{"compound": "full-Heusler TaFe2Al", "method": "r2SCAN", "lowest optical phonon at the zone centre (negative if imaginary) [cm⁻¹]": 222.8, "mean lattice thermal conductivity at 300 K [W/(m K)]": 34.75, "mean lattice thermal conductivity at 300 K with a single isotope of each element [W/(m K)]": 35.28}
{"compound": "CaOF", "space_group": "C2/m", "method": "PET-MAD-S 1.6 (machine-learned potential)", "lowest optical phonon at the zone centre (negative if imaginary) [cm⁻¹]": 142.6, "mean lattice thermal conductivity at 300 K [W/(m K)]": 8.614, "mean lattice thermal conductivity at 300 K with a single isotope of each element [W/(m K)]": 8.665}
{"compound": "Li2BaSiS4", "space_group": "I-42m", "method": "r2SCAN", "lowest optical phonon at the zone centre (negative if imaginary) [cm⁻¹]": 95.44, "mean electronic relative permittivity": 4.271, "long-wavelength refractive index (mean over directions)": 2.067, "birefringence (extraordinary less ordinary index)": 0.017}
{"compound": "Mo3WO12", "space_group": "P1", "system": "(001)-plane biaxial strain: +3%", "method": "r2SCAN", "lowest optical phonon at the zone centre (negative if imaginary) [cm⁻¹]": 48.48, "mean electronic relative permittivity": 5.297, "long-wavelength refractive index (mean over directions)": 2.302}
{"compound": "A15 V3Ir", "space_group": "Pm-3n", "system": "biaxially strained by +3.6% in the (111) plane, cell otherwise fixed", "method": "PET-OMAD-S (machine-learned potential)", "lowest optical phonon at the zone centre (negative if imaginary) [cm⁻¹]": 120.8}
{"compound": "Hf3Ag", "space_group": "P4/mmm", "method": "PET-OMat-S (machine-learned potential)", "lowest optical phonon at the zone centre (negative if imaginary) [cm⁻¹]": 88.77}
{"compound": "Zn2Hg4Se5Te", "space_group": "P3m1", "system": "(10-10)-plane biaxial strain: +2%", "method": "PET-MAD-S 1.6 (machine-learned potential)", "lowest optical phonon at the zone centre (negative if imaginary) [cm⁻¹]": 18.06}
{"compound": "KCl2", "space_group": "I4/mmm", "system": "lattice fixed to that of RbCl2", "method": "r2SCAN", "lowest optical phonon at the zone centre (negative if imaginary) [cm⁻¹]": 27.40}
{"compound": "ZnGaAl", "space_group": "F-43m", "method": "PBEsol", "lowest optical phonon at the zone centre (negative if imaginary) [cm⁻¹]": 161.5, "electron-phonon coupling constant λ": 0.583, "electrons' mean free path at 300 K [nm]": 10.21}
{"compound": "Pb2Zn2S3Te", "space_group": "R3m", "system": "lattice fixed to that of Cd2Zn2S3Te", "method": "r2SCAN", "lowest optical phonon at the zone centre (negative if imaginary) [cm⁻¹]": -50.73}
{"compound": "Sc4SnC2Sb", "space_group": "P-6m2", "method": "r2SCAN", "lowest optical phonon at the zone centre (negative if imaginary) [cm⁻¹]": 61.29}
{"compound": "LaAs2O4Br", "space_group": "P4/mmm", "method": "vdW-DF-cx", "lowest optical phonon at the zone centre (negative if imaginary) [cm⁻¹]": -203.4}
{"compound": "ZrV3", "space_group": "Fm-3m", "system": "lattice fixed to that of TiV3", "method": "HSE06", "lowest optical phonon at the zone centre (negative if imaginary) [cm⁻¹]": 151.3}
{"compound": "silver orthoarsenate", "space_group": "P-43n", "method": "PET-OMAD-S (machine-learned potential)", "lowest optical phonon at the zone centre (negative if imaginary) [cm⁻¹]": -33.22}
{"compound": "HfMoGa", "space_group": "I4mm", "method": "PBEsol", "lowest optical phonon at the zone centre (negative if imaginary) [cm⁻¹]": 155.2, "resistivity from phonons at 300 K (in the basal plane) [μΩ cm]": 94.38, "resistivity from phonons at 300 K (along c) [μΩ cm]": 34.80, "electron-phonon coupling constant λ": 0.596, "electrons' mean free path at 300 K [nm]": 2.105}
{"compound": "Ti2TaSn", "space_group": "Cmcm", "method": "HSE06", "lowest optical phonon at the zone centre (negative if imaginary) [cm⁻¹]": 98.23}
{"compound": "LiMgPdSn-type MnCoNiAl", "method": "HSE06", "lowest optical phonon at the zone centre (negative if imaginary) [cm⁻¹]": 226.9}
{"compound": "CsRbAgSb", "space_group": "Ama2", "system": "(001)-plane biaxial strain: -1.5%", "method": "PBEsol", "lowest optical phonon at the zone centre (negative if imaginary) [cm⁻¹]": 36.59}
{"compound": "orthorhombic GeS", "space_group": "Pnma", "system": "+4.5% shear strain between [010] and [100]", "method": "optB88-vdW", "lowest optical phonon at the zone centre (negative if imaginary) [cm⁻¹]": 38.05}
{"compound": "LiAg3", "space_group": "Pm-3m", "method": "PBEsol", "lowest optical phonon at the zone centre (negative if imaginary) [cm⁻¹]": 112.8}
{"compound": "LiSr2CuO4", "space_group": "P4/mmm", "system": "lattice fixed to that of LiSr2AgO4", "method": "PBEsol", "remark": "doubtful: two programs disagree under PBEsol", "lowest optical phonon at the zone centre (negative if imaginary) [cm⁻¹]": 72.62}
{"compound": "B19 NbPt", "system": "uniaxial strain ε = -0.8% along [001]", "method": "PBEsol", "lowest optical phonon at the zone centre (negative if imaginary) [cm⁻¹]": 87.88}
{"compound": "BePbSn2Te4", "space_group": "P2/m", "method": "PET-OMAD-S (machine-learned potential)", "lowest optical phonon at the zone centre (negative if imaginary) [cm⁻¹]": -163.1}
{"compound": "chalcopyrite CuBSe2", "method": "PBEsol", "lowest optical phonon at the zone centre (negative if imaginary) [cm⁻¹]": 74.75, "mean electronic relative permittivity": 9.947, "long-wavelength refractive index (mean over directions)": 3.154}
{"compound": "LaScPt2", "space_group": "Amm2", "system": "lattice fixed to that of LaYPt2", "method": "HSE06", "lowest optical phonon at the zone centre (negative if imaginary) [cm⁻¹]": 36.81}
{"compound": "platinum", "space_group": "R-3m", "method": "HSE06", "lowest optical phonon at the zone centre (negative if imaginary) [cm⁻¹]": -26.70}
{"compound": "Ga5AlP4Sb2", "space_group": "Pmm2", "method": "PBEsol", "lowest optical phonon at the zone centre (negative if imaginary) [cm⁻¹]": 48.44}
{"compound": "Sr4Ti3O10", "space_group": "I4/mmm", "system": "(001)-plane biaxial strain: +1%", "method": "r²SCAN+D3(BJ)", "lowest optical phonon at the zone centre (negative if imaginary) [cm⁻¹]": -82.64, "mean electronic relative permittivity": 5.088, "long-wavelength refractive index (mean over directions)": 2.256, "birefringence (extraordinary less ordinary index)": -0.026, "experimental value": "unstrained Sr4Ti3O10 (I4/mmm): electronic permittivity 4.7 (powder, infrared reflectivity fit)"}
{"compound": "HgZn3SSe3", "space_group": "P3m1", "method": "HSE06", "lowest optical phonon at the zone centre (negative if imaginary) [cm⁻¹]": 28.54}
{"compound": "GeSi3O8", "space_group": "C2/m", "method": "r2SCAN", "lowest optical phonon at the zone centre (negative if imaginary) [cm⁻¹]": 215.4, "mean lattice thermal conductivity at 300 K [W/(m K)]": 43.63, "mean lattice thermal conductivity at 300 K with a single isotope of each element [W/(m K)]": 45.42}
{"compound": "Nb4W", "space_group": "I4/m", "system": "+0.75% biaxial strain in the (001) plane", "method": "r2SCAN", "lowest optical phonon at the zone centre (negative if imaginary) [cm⁻¹]": 141.7}
{"compound": "Al2RuCu", "space_group": "Fm-3m", "method": "vdW-DF2", "lowest optical phonon at the zone centre (negative if imaginary) [cm⁻¹]": 132.8}